r2SCAN predicts that the (010) face of Nb₄O₅ (Cmmm) has an E_surf of 0.69 J/m2.
the study of adsorption in HSE06 (starting from r2SCAN+rVV10's structures) predicts that the (010) face of MgAl₂SiN₄ (Pmn2₁) (slab: large) has an E_ads of CO (HSE06) of -0.86 eV.
LDA gives the (11-26) face of Ca₂Al₇ (R-3m) an E_surf of 1.02 J/m2.
As measured, AlC4N2H4Br3 (C2/c) has a volume of 15.39 Å³/atom (123 K, diffraction). r2SCAN+D4 predicts that AlC₄N₂H₄Br₃ (C2/c) has a cell volume per atom of 15.3 Å³ per atom.
r2SCAN+rVV10 gives GdV₃O₉ (P2₁/m) a magnetization M of 0.00 μB per atom.
r2SCAN gives Ba₂MgO₃ (C2/c) a STH binding energy of 0.55 eV and an energy barrier for small-polaron hopping of holes of 0.18 eV.
r2SCAN predicts that the (110) surface of Rh3Pt (I4/mmm) has an E_surf of 2.49 J/m2.
r2SCAN gives the (211) face of ordered Sn₀.₂₅Ge₀.₇₅ (P-4m2) an E_surf of 0.92 J/m2.
r2SCAN gives NiIr₂O₆ (P321) an elongation of the equilibrium crystal shape of 1.04, a flatness of the equilibrium crystal shape of 1, a ⟨γ⟩_Wulff of 1.63 J/m2, an E_form (5 nm NP) of -0.796 eV/atom and a particle sphericity from the Wulff construction of 0.94.
r2SCAN predicts that CdIn2Se4 (I-42m) has a shear modulus G of 16 GPa and a Young's modulus of 40 GPa.
Experiment gives Ge(TeO3)2 (P21/c) a volume of 14.81 Å³/atom (293 K, diffraction). HSE06+D3 predicts that Ge(TeO₃)₂ (P2₁/c) has a cell volume per atom of 14.5 Å³ per atom.
HSE06 gives CsDyW2O8 (C2/c) (remark: 4f levels left out) a computed lowest direct bandgap of 4.91 eV and a computed SOC-corrected band gap of 4.86 eV.